{"compound": "Mn2ZrGeO6", "space_group": "R3", "method": "MACE-MPA-0 (machine-learned potential)", "GH [GPa]": 68.53, "VRH-averaged elastic modulus E [GPa]": 180.9, "elastic stiffness constant C11 [GPa]": 302.4, "elastic stiffness constant C12 [GPa]": 148.6, "elastic stiffness constant C13 [GPa]": 115.0, "elastic stiffness constant C33 [GPa]": 196.9}
{"compound": "ilmenite magnesium metastannate", "method": "DFT-r2SCAN", "GH [GPa]": 84.69, "VRH-averaged elastic modulus E [GPa]": 216.0, "elastic stiffness constant C11 [GPa]": 307.6, "elastic stiffness constant C12 [GPa]": 129.0, "elastic stiffness constant C13 [GPa]": 84.82}
{"compound": "zinc-blende CdS", "space_group": "F-43m", "method": "PET-OMat-S (machine-learned potential)", "GH [GPa]": 18.35, "VRH-averaged elastic modulus E [GPa]": 49.40, "elastic stiffness constant C11 [GPa]": 67.61, "elastic stiffness constant C12 [GPa]": 46.46, "elastic stiffness constant C44 [GPa]": 26.53, "νH": 0.346, "experimental value": "CdS (P63mc): Young's modulus 42 GPa, Poisson's ratio 0.38; CdS (hexagonal, P63mc): shear modulus 15 GPa (293 K, polycrystal average from single-crystal data)"}
{"compound": "Hg3SSeTe", "space_group": "P3m1", "method": "PBE+D3", "GH [GPa]": 10.22, "VRH-averaged elastic modulus E [GPa]": 28.56, "elastic stiffness constant C11 [GPa]": 65.23, "elastic stiffness constant C12 [GPa]": 38.20, "elastic stiffness constant C13 [GPa]": 34.42, "elastic stiffness constant C33 [GPa]": 73.65}
{"compound": "NbSiC2", "space_group": "P3m1", "method": "PET-OMat-S (machine-learned potential)", "GH [GPa]": 58.47, "VRH-averaged elastic modulus E [GPa]": 158.8, "elastic stiffness constant C11 [GPa]": 317.8, "elastic stiffness constant C12 [GPa]": 100.4, "elastic stiffness constant C13 [GPa]": 116.0, "elastic stiffness constant C33 [GPa]": 383.6}
{"compound": "trigonal selenium", "space_group": "P3₁21, No. 152", "method": "PET-MAD-S 1.6 (machine-learned potential)", "GH [GPa]": 4.65, "VRH-averaged elastic modulus E [GPa]": 11.61, "elastic stiffness constant C11 [GPa]": 6.41, "elastic stiffness constant C12 [GPa]": 2.09, "elastic stiffness constant C13 [GPa]": 6.34, "elastic stiffness constant C33 [GPa]": 59.43, "experimental value": "shear modulus 6.46 GPa (gray), Young's modulus 23.4 GPa (hexagonal, isotropic average from single-crystal elastic constants, ultrasonics), C11 18.6 GPa (trigonal, single crystal, 298 K), C12 7.1 GPa (hexagonal, single crystal, 300 K), C13 25.2 GPa (trigonal, single crystal, 298 K), C33 76.1 GPa (trigonal, single crystal, 298 K)"}
{"compound": "WNb₃O₈", "space_group": "P2/m, No. 10", "method": "PET-MAD-S 1.6 (machine-learned potential)", "GH [GPa]": 81.22, "VRH-averaged elastic modulus E [GPa]": 218.4}
{"compound": "FeRe₂B₂", "space_group": "P4/mbm, No. 127", "method": "SevenNet-0 (machine-learned potential)", "remark": "doubtful: it relaxed to a cell whose proportions differ from the given one's by over 8%", "GH [GPa]": 88.09, "VRH-averaged elastic modulus E [GPa]": 250.8, "elastic stiffness constant C11 [GPa]": 670.4, "elastic stiffness constant C12 [GPa]": 445.0, "elastic stiffness constant C13 [GPa]": 487.8, "elastic stiffness constant C33 [GPa]": 750.2}
{"compound": "ZrHfAl₄C₅", "space_group": "R3m, No. 160", "method": "SevenNet-0 (machine-learned potential)", "GH [GPa]": 102.8, "VRH-averaged elastic modulus E [GPa]": 256.6, "elastic stiffness constant C11 [GPa]": 331.5, "elastic stiffness constant C12 [GPa]": 133.5, "elastic stiffness constant C13 [GPa]": 73.89, "elastic stiffness constant C33 [GPa]": 311.3}
{"compound": "BiCo₂Zr₂Sb", "space_group": "R3m, No. 160", "method": "PET-OMat-S (machine-learned potential)", "GH [GPa]": 74.70, "VRH-averaged elastic modulus E [GPa]": 184.9, "elastic stiffness constant C11 [GPa]": 209.3, "elastic stiffness constant C12 [GPa]": 61.88, "elastic stiffness constant C13 [GPa]": 77.70, "elastic stiffness constant C33 [GPa]": 204.3}
{"compound": "TaNbSb2", "space_group": "Imm2", "method": "DFT-PBE", "remark": "doubtful", "GH [GPa]": 50.13, "VRH-averaged elastic modulus E [GPa]": 133.3, "νH": 0.330, "vL (polycrystal) [km s⁻¹]": 4.434, "transverse wave speed cT in a polycrystalline solid [km s⁻¹]": 2.236, "Debye temperature ΘD from the average sound velocity [K]": 268.8}
{"compound": "Fe2CoCu", "space_group": "P2/m", "method": "EAM (force field)", "GH [GPa]": 38.16, "VRH-averaged elastic modulus E [GPa]": 104.9, "νH": 0.374, "vL (polycrystal) [km s⁻¹]": 4.756, "transverse wave speed cT in a polycrystalline solid [km s⁻¹]": 2.132, "Debye temperature ΘD from the average sound velocity [K]": 316.5}
{"compound": "scandium aluminate (ScAlO₃)", "space_group": "R3c, No. 161", "method": "rigid-ion Morse (force field)", "GH [GPa]": 106.2, "VRH-averaged elastic modulus E [GPa]": 272.8, "elastic stiffness constant C11 [GPa]": 408.1, "elastic stiffness constant C12 [GPa]": 170.6, "elastic stiffness constant C13 [GPa]": 119.3, "elastic stiffness constant C33 [GPa]": 302.4, "experimental value": "ScAlO3 (perovskite, Pnma): shear modulus 140 GPa (isotropic aggregate)"}
{"compound": "WMo3Te8", "space_group": "P-6m2", "method": "rVV10", "GH [GPa]": 27.05, "VRH-averaged elastic modulus E [GPa]": 66.30, "elastic stiffness constant C11 [GPa]": 115.2, "elastic stiffness constant C12 [GPa]": 30.06, "elastic stiffness constant C13 [GPa]": 14.25}
{"compound": "Ni₄CoSi₁₀", "space_group": "I4/mmm, No. 139", "method": "SevenNet-l3i5 (machine-learned potential)", "GH [GPa]": 23.55, "VRH-averaged elastic modulus E [GPa]": 67.38, "elastic stiffness constant C11 [GPa]": 198.2, "elastic stiffness constant C12 [GPa]": 133.7, "elastic stiffness constant C13 [GPa]": 151.3, "elastic stiffness constant C33 [GPa]": 179.5}
{"compound": "rutile stannic oxide", "space_group": "P4₂/mnm, No. 136", "method": "DFT-PBE", "GH [GPa]": 76.90, "VRH-averaged elastic modulus E [GPa]": 197.3, "elastic stiffness constant C11 [GPa]": 182.6, "elastic stiffness constant C12 [GPa]": 128.3, "elastic stiffness constant C13 [GPa]": 109.1, "experimental value": "shear modulus 98 GPa (polycrystal, ultrasonic), Young's modulus 263 GPa (298 K), C11 262 GPa (single crystal, ultrasonic pulse superposition), C12 177 GPa (single crystal, ultrasonic pulse superposition), C13 155.5 GPa (single crystal)"}
{"compound": "ordered YSc₀.₅Al₀.₅N₂", "space_group": "R3m, No. 160", "method": "MACE-MPA-0 (machine-learned potential)", "GH [GPa]": 104.9, "VRH-averaged elastic modulus E [GPa]": 264.7, "elastic stiffness constant C11 [GPa]": 333.0, "elastic stiffness constant C12 [GPa]": 131.2, "elastic stiffness constant C13 [GPa]": 90.14, "elastic stiffness constant C33 [GPa]": 374.9}
{"compound": "NiCoTiY", "space_group": "Pmc2₁, No. 26", "method": "SevenNet-0 (machine-learned potential)", "GH [GPa]": 20.12, "VRH-averaged elastic modulus E [GPa]": 56.88}
{"compound": "sodium fluoride (NaF)", "space_group": "F-43m, No. 216", "method": "PET-MAD-S 1.6 (machine-learned potential)", "GH [GPa]": 6.56, "VRH-averaged elastic modulus E [GPa]": 18.57, "E − E_rocksalt [meV atom⁻¹]": 139.3, "νH": 0.415, "experimental value": "NaF (NaCl structure, Fm-3m): shear modulus 31.16 GPa (polycrystal, 298 K, Voigt-Reuss-Hill average of single-crystal constants, from single-crystal elastic constants); NaF (cubic, Fm-3m): Young's modulus 77 GPa (293 K, polycrystal average from single-crystal data), Poisson's ratio 0.24 (293 K, polycrystal average from single-crystal data)"}
{"compound": "ordered Hf₀.₅Zr₀.₅NbO₄", "space_group": "Cm, No. 8", "method": "MACE-MPA-0 (machine-learned potential)", "GH [GPa]": 34.31, "VRH-averaged elastic modulus E [GPa]": 95.08, "νH": 0.386, "vL (polycrystal) [km s⁻¹]": 5.633, "transverse wave speed cT in a polycrystalline solid [km s⁻¹]": 2.429, "Debye temperature ΘD from the average sound velocity [K]": 339.9}
{"compound": "ordered Mg₀.₄Zn₀.₆O", "space_group": "R3m, No. 160", "method": "SevenNet-0 (machine-learned potential)", "GH [GPa]": 41.48, "VRH-averaged elastic modulus E [GPa]": 111.8, "elastic stiffness constant C11 [GPa]": 198.2, "elastic stiffness constant C12 [GPa]": 94.02, "elastic stiffness constant C13 [GPa]": 77.28, "elastic stiffness constant C33 [GPa]": 210.7}
{"compound": "R8 silicon", "space_group": "R-3, No. 148", "method": "DFT-PBE", "remark": "doubtful", "GH [GPa]": 63.97, "VRH-averaged elastic modulus E [GPa]": 151.5, "νH": 0.184, "Vickers hardness HV from an empirical formula [GPa]": 9.660, "vL (polycrystal) [km s⁻¹]": 8.037, "transverse wave speed cT in a polycrystalline solid [km s⁻¹]": 5.000, "experimental value": "Si (Fd-3m): shear modulus 68.9 GPa, transverse speed of sound 5.34 km/s; Si (cubic, Fd-3m): Poisson's ratio 0.28; Si (diamond structure, Fd-3m): longitudinal speed of sound 8433 m/s; Si (diamond, Fd-3m): Young's modulus 160 GPa, Knoop hardness 1150 kgf/mm² (300 K)"}
{"compound": "AlGaInSb₃", "space_group": "P3m1, No. 156", "method": "PET-MAD-S 1.6 (machine-learned potential)", "GH [GPa]": 24.38, "VRH-averaged elastic modulus E [GPa]": 62.21, "elastic stiffness constant C11 [GPa]": 82.41, "elastic stiffness constant C12 [GPa]": 29.61, "elastic stiffness constant C13 [GPa]": 25.10, "elastic stiffness constant C33 [GPa]": 92.28}
{"compound": "KGaF4", "space_group": "I-4m2", "method": "PET-MAD-S 1.6 (machine-learned potential)", "GH [GPa]": 15.20, "VRH-averaged elastic modulus E [GPa]": 38.64, "elastic stiffness constant C11 [GPa]": 56.01, "elastic stiffness constant C12 [GPa]": 19.98, "elastic stiffness constant C13 [GPa]": 16.91, "elastic stiffness constant C33 [GPa]": 38.73}